mitrofanovite Pt<sub>3</sub>Te<sub>4</sub>, substitutional Au impurity at the Pt site (next to 6 Te), 1/12 substitution by r²SCAN => near-Fermi-level density of states (DOS, window half-width ≈ 0.4 eV) 0.357 states/eV per atom
RbC [Pnma], neutral H interstitial, 32-atom simulation cell by HISS => calculated widest band gap in the vicinity of the Fermi level 3.053 eV, calculated energy gap between occupied and unoccupied states 2.005 eV, net spin magnetisation per cell 1 μB, maximum local spin moment 0.181 μB
Hf<sub>4</sub>SiN<sub>2</sub> [Cmcm] by SG4 => near-Fermi-level density of states (DOS, window half-width ≈ 0.4 eV) 0.369 states/eV per atom
V2CdCl6 [C2/m] by HISS (remark: not the ground state) => net magnetization 0.67 Bohr magnetons per atom
K2OsBr6 [C2/m], (001) surface, 11.9 Å film by HSE12 => ionization potential (IP) 6.36 eV
Ga<sub>3</sub>AlN<sub>3</sub>P [Pm], neutral native N interstitial, 32-atom simulation cell, with respect to the elemental phases by PBEsol => E<sub>form</sub> 2.32 eV
TiCuAl<sub>4</sub> [I4/mmm], neutral antisite Al on the Cu sublattice, 24-atom simulation cell by r²SCAN => average outward displacement of the defect's nearest neighbors 0.046 Å, largest atomic shift in the host crystal 0.072 Å
Ba<sub>4</sub>Au<sub>5</sub>Ge<sub>3</sub> [Cm], neutral vacant Ge site (next to 3 Au), 36-atom simulation cell, with respect to the elemental phases by PET-OMat-S (machine-learned potential) => E<sub>form</sub> 0.92 eV
Sr2RuCuO6 [I4/m], (100) surface, 10.5 Å film by PBEsol => calculated energy gap 0.00 eV
Pt<sub>5</sub>PdAg<sub>2</sub> [C2/m], neutral vacant Pt site (next to 4 Pd and 8 Pt), 32-atom simulation cell by r²SCAN => average outward displacement of the defect's nearest neighbors -0.054 Å, largest atomic shift in the host crystal 0.086 Å
rutile TiO<sub>2</sub> by MACE-MPA-0 (machine-learned potential) => mean atomic volume 10.7 Å3/atom [observed: volume = 10.38 Å³/atom (diffraction)]
Ca<sub>4</sub>Sb<sub>2</sub>S [I-42d], neutral vacant Ca site, 28-atom simulation cell, with respect to the elemental phases by HSE06 (remark: doubtful: it includes the strain energy of another functional's geometry) => E<sub>form</sub> 3.43 eV
Ga<sub>3</sub>Al<sub>3</sub>P<sub>5</sub>As [P2], substitutional Sn impurity at the Al site (next to 1 As and 3 P), 1/6 substitution by PBEsol => substitution energy E<sub>sub</sub> 1.89 eV
Ti<sub>2</sub>NbAl<sub>3</sub> [Cmmm], substitutional Zn impurity at the Al site (next to 4 Al, 2 Nb and 6 Ti), 1/18 substitution by r²SCAN+SOC (remark: doubtful: it includes the strain energy of another functional's geometry) => substitution energy E<sub>sub</sub> 0.49 eV
(110) V<sub>2</sub>Sn surface [I4/mmm], 9.1 Å thick film by LDA => calculated energy gap 0.00 eV
Ta<sub>2</sub>Ni<sub>4</sub>AlGe<sub>5</sub> [I4/mmm] by SCAN (remark: doubtful: it includes the strain energy of another functional's geometry) => formation energy -0.14 eV per atom
(11-20) YScCS surface [R3m], 3.6 Å thick film by WC => electron affinity (EA) 1.90 eV
(010) double perovskite Ca<sub>2</sub>AlNbO<sub>6</sub> surface, 10.8 Å thick film by HSE06 => calculated direct band gap 4.449 eV
(11-20) Ni<sub>7</sub>Cu<sub>2</sub> surface [P-31m], 8.5 Å thick film by HSE06 (remark: doubtful: the cells may be in different spin or electronic states, so their differences needn't come from the stated change) => WF 4.25 eV
Co<sub>3</sub>GaAl<sub>3</sub> [R-3m], substitutional Zn impurity at the Ga site, 1/4 substitution by HISS => near-Fermi-level density of states (DOS, window half-width ≈ 0.4 eV) 0.272 states/eV per atom, spin polarization near E<sub>F</sub> 3.92 %, net spin magnetisation per cell 10.4 μB, maximum local spin moment 1.012 μB
CdHg3Se2Te2 [R3m], neutral Hg vacancy (next to 4 Se), 32-atom cell, from the pure elements by MS-PBEl (remark: doubtful: it includes the strain energy of another functional's geometry) => E<sub>form</sub> 1.55 eV
CdSn3Te4 [P4/mmm] by r²SCAN => near-Fermi-level density of states (DOS, window half-width ≈ 0.4 eV) 0.151 states/eV per atom
Mg2Zn3Al2, (010) film, about 10 Å thick (on the ordered crystal's own axes), with Hg for the outermost Mg by HISS => WF 4.54 eV
Ba<sub>2</sub>LuInSe<sub>5</sub> [P2<sub>1</sub>] by HISS => calculated widest band gap in the vicinity of the Fermi level 2.561 eV, calculated energy gap between occupied and unoccupied states 2.561 eV